WC predicts that triclinic Be2Cd3Te6Zn (#1) (remark: doubtful: it includes the strain energy of another functional's geometry) has a formation enthalpy of -0.36 eV/atom.
DFT (PBE) predicts that orthorhombic CaF2 (#26) has an ε_s of 9.1. Experimentally, CaF2 (phase not stated) has a static permittivity of 6.8 (single crystal, 303 K, as-cleaved, frequency independent 10^2 to 10^7 Hz, capacitance bridge).
DFT (PBE) gives trigonal GeSi (#156) (remark: doubtful: it includes the strain energy of another functional's geometry) a formation enthalpy of 0.03 eV/atom.
MACE-MPA-0 (machine-learned potential) predicts that monoclinic B4Li8MgO12Sr (#10) has a bulk modulus B of 76 GPa.
HSE06@PBE gives trigonal Al4SSeTe2 (#156) a calculated VBM–CBM gap of 1.47 eV.
DFT (PBEsol) gives monoclinic BaO6PbZr2 (#8) (-2.25% (100) biaxial strain) (remark: doubtful) a directionally averaged hole effective mass (harmonic mean) of 1.617 m0.
PBE+D3 predicts that rhombohedral GaP (#166) has a formation enthalpy of -0.32 eV/atom. Measurements on GaP (zincblende, F-43m) find a formation enthalpy of -0.5203 eV/atom (298.15 K).
PET-OMAD-S (machine-learned potential) predicts that 2H-CSi (-0.5% axial strain in the [0001] direction) has a min. optical phonon freq. at Γ (imag. as negative) of 256.0 1/cm.
PBE0@PBE gives tetragonal NNbO (#109) (under 16 GPa pressure) a calculated minimum direct band gap of 3.383 eV. When NNbO (P21/c) is measured, the band gap is 2.1 eV (film).
PET-OMat-S (machine-learned potential) predicts that InAlSb2 (P-4m2) has a V/N of 33.2 A^3/atom.
PBE+U predicts that tetragonal IrMnO8Sr4 (#123) has a formation enthalpy of -2.53 eV/atom.
DFT (r2SCAN) predicts that CdCuO2 (P4/mmm) has an electronic DOS in a window of about ±0.2 eV centered on the Fermi energy of 0.176 states/eV per atom and a mean magnitude of the group velocity on the Fermi surface of 6.555 10⁵ m/s.